Calculated properties

Crystal  Symmetry  Case  measured  Functional  Remark  Result
TlAlI4  P21/c  neutral iodine monovacancy (V_{I}) (site 2 of 4), 24-atom cell  -  mBJ  -  net μ_spin per cell 1 μB; highest spin magnetic moment among all atomic sites 0.181 μB
MoReSn2S8  P1  germanium substitutional on tin (Ge_{Sn}) (site 1 of 2), 1 in 6  -  r²SCAN+rVV10  -  unit cell dimension a 3.306 angstrom; unit-cell edge length b 6.188 angstrom; unit-cell edge length c 12.33 angstrom; volume change per atom -0.992 %
Mg4AgCu(100) surface  I422  13.0 Å film  -  HISS  -  E_vac − EF 3.50 eV
MgIn2SiO6  I4/m  -  -  DFT-PBEsol  -  volume per atom 10.1 Å³/atom
lutetium scandium oxide(100) surface  Pnma  8.4 Å film  -  DFT-r2SCAN  -  surface energy per unit area 1.52 J/m2
RbAg3Br6  P1  -  -  r²SCANh  -  theoretical max. energy gap near EF 2.571 eV
Ca3Pt2Rh2Ge4  C2/m  In substituting for Ge (3-fold site), 1 in 12  -  DFT-r2SCAN  -  N(E) within ~0.4 eV of EF 0.387 states/eV per atom
Rb2VBr6  Fm-3m  -  -  DFT-r2SCAN  -  N(E) within ~0.4 eV of EF 0.452 states/eV per atom; spin polarization near EF 96.46 %; highest spin magnetic moment among all atomic sites 1.204 μB
RbAuCdS2  Pcca  -  a = 13.93, b = 5.757, c = 6.742 Å (diffraction, on the paper's own axes)  DFT-HSE06  -  unit cell dimension a 13.93 angstrom; unit-cell edge length b 5.789 angstrom; unit-cell edge length c 7.098 angstrom
SnSiS2Te2  P21  -  -  MS0  doubtful  reciprocal of the direction-averaged inverse hole effective mass 1.815 mₑ
CoNiCu2  P3m1  (11-20) surface, 3.7 Å film  -  DFT-r2SCAN  -  E_vac − EF 4.37 eV
A15 Nb3Ir  -  antimony substitutional on iridium (Sb_{Ir}), 12.5% Sb  -  HISS  -  N(E) within ~0.4 eV of EF 0.502 states/eV per atom
Zn5SSe3Te  P1  neutral Te-on-Zn antisite (next to 2 S, 1 Se and 1 Te), 30-atom cell  -  sX-LDA  -  theoretical max. energy gap near EF 0.960 eV; theoretical ε(lowest unoccupied) − ε(highest occupied) 0.960 eV
BaNbP2O8  P-3m1  -  -  r²SCAN+SOC  -  N(E) within ~0.4 eV of EF 0.386 states/eV per atom
ordered Hf0.5Ti0.5Se2  -  two-dimensional structure  -  mTASK  -  VBM depth below vacuum 5.59 eV
Al2BP2As  P3m1  -  -  TM  -  reciprocal of the direction-averaged inverse hole effective mass 0.290 mₑ